Calculations on rhombohedral ZrNbC2 (R3m, rhombohedral) with PET-OMat-S (machine-learned potential) (remark: without LO-TO splitting) yield a top zone-centre optical mode of 653 cm-1.

Calculations on hexagonal BaCdBO3F (P-6, hexagonal) (constrained to the BaZnBO3F lattice) with PBEsol (remark: without LO-TO splitting) yield a top zone-centre optical mode of 1293 cm-1.

With r²SCAN, we obtain for orthorhombic Ni5As (Cmmm, orthorhombic) (remark: doubtful; without LO-TO splitting) a top zone-centre optical mode of 283 cm-1.

With r²SCAN, we obtain for tetragonal Li4GaBr5 (I4/m, tetragonal) (remark: without LO-TO splitting) a top zone-centre optical mode of 280 cm-1.

With optB88-vdW, we obtain for cubic ZrIrAuIn (F-43m, cubic) (remark: without LO-TO splitting) a top zone-centre optical mode of 159 cm-1.

With r2SCAN+D3(BJ), we obtain for triclinic nitrogen dioxide (P-1, triclinic) (pressure: 8 GPa) (remark: without LO-TO splitting) a top zone-centre optical mode of 1789 cm-1. Experiment gives NO2 (Im-3) at ambient pressure a highest zone-centre phonon of 1724 cm⁻¹ (Raman).

Calculations on HfSSe (P3m1) (-1.6% biaxial strain in the (0001) plane) with rVV10 (remark: without LO-TO splitting) yield a top zone-centre optical mode of 317 cm-1.

Calculations on orthorhombic ScTaB2 (Amm2, orthorhombic) with SevenNet-l3i5 (machine-learned potential) (remark: without LO-TO splitting) yield a top zone-centre optical mode of 579 cm-1.

With MACE-MPA-0 (machine-learned potential), we obtain for SrRuO3 (I4/mcm) (remark: without LO-TO splitting) a top zone-centre optical mode of 594 cm-1.

With PBEsol, we obtain for rhombohedral tantalum diboride (R-3m, rhombohedral) (remark: without LO-TO splitting) a top zone-centre optical mode of 724 cm-1.

With PET-OMAD-S (machine-learned potential), we obtain for VRhSn (F-43m) (remark: without LO-TO splitting) a top zone-centre optical mode of 237 cm-1.

Calculations on orthorhombic LiRhF4 (Cmmm, orthorhombic) (ε_[010] = -1.2%, uniaxial) with HSE06 (remark: without LO-TO splitting) yield a top zone-centre optical mode of 579 cm-1.